NaScGeBr3Cl3 (P1) was studied in PET-MAD-S 1.6 (machine-learned potential), where its volume equals 28 Å³ per atom.

LiLuS2 (I41/amd) was studied in DFT-PBEsol, where its volume equals 19 Å³ per atom.

Within hybrid DFT (HSE06), double perovskite MgLa2GeO6 is found to have a volume of 12 Å³ per atom.

Within PET-OMat-S (machine-learned potential), M'-LuTaO4 (P2/c) (biaxially strained by -1.2% in the (100) plane) is found to have a volume of 12 Å³ per atom. In the lab, unstrained LuTaO4 (P2/c) shows a volume of 11.92 Å³/atom (diffraction).